Q: What does r2SCAN+rVV10 give for monoclinic Ac2MnNiO6 (space group #12)?
A: The maximum local spin moment is 2.782 μB.

Q: What does r2SCAN give for the cubic Co4InO8 (001) surface (space group #216) (12.2 Å thick film)?
A: The maximum local spin moment is 0.405 μB.

Q: What does r2SCAN give for the monoclinic TiVO4 (010) surface (space group #11) (11.0 Å thick film)?
A: The maximum local spin moment is 1.220 μB.

Q: What does r2SCAN+rVV10 give for a neutral vacant oxygen site (next to 1 Mo) in tetragonal TiV2MoO10 (space group #75) (28 atoms per supercell) (remark: doubtful: differences from other cells or methods may come from unequal k-meshes, smearings or other settings)?
A: The maximum local spin moment is 0.921 μB.

Task: estimate the LDA result for a neutral Ba vacancy (6-fold site) in Ba3SrTa2O9 (space group P63/m) (30-atom cell).
Answer: maximum local spin moment 0.312 μB

Task: estimate the PBEsol result for NpIn3 (space group Pm-3m).
Answer: maximum local spin moment 3.968 μB
Experiment gives NpIn3 (Pm-3m) an ordered moment of 1.5 μB (for Np, 4 K, Mössbauer spectroscopy).

Task: estimate the LDA result for gallium at the tin position in tetragonal Fe2MnSnN (space group #123) (dopant: Ga, 25%).
Answer: maximum local spin moment 0.123 μB

Q: What does TASK give for KCrO2 (space group C2/m)?
A: The maximum local spin moment is 3.055 μB.

Q: What does r2SCAN give for the (001) facet of monoclinic FeCr2S4 (iron chromium sulfide) (space group #12) (10.2 Å thick film)?
A: The maximum local spin moment is 3.249 μB.

Q: What does r2SCAN+rVV10 give for a 2D sheet of trigonal FePd2O6 (space group #162) (3-layer stack) (remark: doubtful)?
A: The maximum local spin moment is 3.453 μB.

Q: What does PBEsol give for the tetragonal UCuC2 (100) surface (space group #129) (5.2 Å thick film) (remark: doubtful)?
A: The maximum local spin moment is 1.407 μB.

Task: estimate the HSE06 result for the (10-11) surface of Eu2O2S (space group P-3m1) (11.9 Å film).
Answer: maximum local spin moment 6.005 μB